First-principles data

compound  symmetry  theory  result  experiment
dicesium carbonate (Cs2CO3)  P2_1/c  HSE06 hybrid DFT  calculated minimum vertical gap between the valence and conduction bands 5.10 eV  -
K3ScV2O8  P-3m1  HSE06 hybrid DFT  calculated minimum vertical gap between the valence and conduction bands 4.80 eV  -
Li4Ge3Te6  C2  HSE06 hybrid DFT  calculated minimum vertical gap between the valence and conduction bands 1.70 eV; calculated fundamental gap including spin–orbit effects 0.97 eV  -
Rb2NaScF6  Fm-3m  HSE06 hybrid DFT  calculated minimum vertical gap between the valence and conduction bands 9.38 eV  -
Cd2SiS4  I-42m  r2SCAN+rVV10  calculated minimum vertical gap between the valence and conduction bands 3.09 eV  -
CaAgF3  R-3  HSE06 hybrid DFT  calculated minimum vertical gap between the valence and conduction bands 4.28 eV  -
pyrite platinum diphosphide  -  HSE06 hybrid DFT  calculated minimum vertical gap between the valence and conduction bands 2.12 eV  -
K3(BH4)Cl2  I-4m2  HSE06 hybrid DFT  calculated minimum vertical gap between the valence and conduction bands 6.86 eV  -
TaSbO4  Pna21  HSE06 hybrid DFT  calculated minimum vertical gap between the valence and conduction bands 4.21 eV  band gap = 3.7 eV (powder, diffuse reflectance)
TlNbCl6  C2/c  r2SCAN+rVV10  calculated minimum vertical gap between the valence and conduction bands 2.39 eV  -
RbNaTa2O6  R3m  HSE06 hybrid DFT  calculated minimum vertical gap between the valence and conduction bands 3.81 eV  -
lithium tetrabromogallate (LiGaBr4)  I-4  HSE06 hybrid DFT  calculated minimum vertical gap between the valence and conduction bands 4.89 eV  -
Sr5(AsO4)3Cl  P6_3/m  HSE06 hybrid DFT  calculated minimum vertical gap between the valence and conduction bands 6.05 eV  -
Hg3RhSe2F5  C2/m  HSE06 hybrid DFT  calculated minimum vertical gap between the valence and conduction bands 1.58 eV  -
Cs2AgSbI6  Fm-3m  HSE06 hybrid DFT  calculated minimum vertical gap between the valence and conduction bands 2.01 eV  -
SrAl2As2  R-3m  HSE06 hybrid DFT  calculated minimum vertical gap between the valence and conduction bands 1.26 eV  -
MgBe2P2  P-3m1  HSE06 hybrid DFT  calculated minimum vertical gap between the valence and conduction bands 3.53 eV; density 2.44 g/cc; E_compound − E_competing phases -87 meV/atom  -
chalcopyrite lithium gallium ditelluride  -  PBE0  calculated minimum vertical gap between the valence and conduction bands 3.22 eV; density 4.61 g/cc  band gap = 2.41 eV
PbGeS3  Pnma  HSE06 hybrid DFT  calculated minimum vertical gap between the valence and conduction bands 1.21 eV  PbGeS3 (monoclinic, P21/c): band gap = 2.4 eV
NH4SnCl3  Pnma  HSE06 hybrid DFT  calculated minimum vertical gap between the valence and conduction bands 4.18 eV  -
LiBi(CO3)2  R-3  r2SCAN meta-GGA  calculated minimum vertical gap between the valence and conduction bands 4.45 eV  -
BiInSe2S  R3m  HSE06+D3  calculated minimum vertical gap between the valence and conduction bands 1.13 eV; density 6.92 g/cc; E_compound − E_competing phases 21 meV/atom  -
CaMgAs2O7  C2  HSE06 hybrid DFT  calculated minimum vertical gap between the valence and conduction bands 5.55 eV  -
delta-caesium tin iodide  -  HSE06 hybrid DFT  calculated minimum vertical gap between the valence and conduction bands 2.76 eV  -
CaHg2Cl6  C2/m  HSE06 hybrid DFT  calculated minimum vertical gap between the valence and conduction bands 4.10 eV  -
Sr2GeSe4  Ama2  DFT (PBEsol)  calculated minimum vertical gap between the valence and conduction bands 1.69 eV  band gap = 2.0 eV (optical)
indium oxide iodide (InOI)  Pmmn  HSE06+D3  calculated minimum vertical gap between the valence and conduction bands 2.50 eV; density 6.13 g/cc; E_compound − E_competing phases 34 meV/atom  -
BaBC3N3  R-3c  HSE06 hybrid DFT  calculated minimum vertical gap between the valence and conduction bands 2.93 eV  -
gallium sesquitelluride (Ga2Te3)  Cc  HSE06 hybrid DFT  calculated minimum vertical gap between the valence and conduction bands 1.58 eV; calculated fundamental gap including spin–orbit effects 1.17 eV  Ga2Te3 (sphalerite, F-43m): band gap = 1.35 eV (298 K)
Na5S2Br  P3m1  HSE06 hybrid DFT  calculated minimum vertical gap between the valence and conduction bands 3.07 eV  -
HgAlF4  C2/m  HSE06 hybrid DFT  calculated minimum vertical gap between the valence and conduction bands 4.95 eV; density 5.16 g/cc; E_compound − E_competing phases 12 meV/atom  -
Rb6(TeO3)TeF2  Cm  HSE06 hybrid DFT  calculated minimum vertical gap between the valence and conduction bands 3.19 eV  -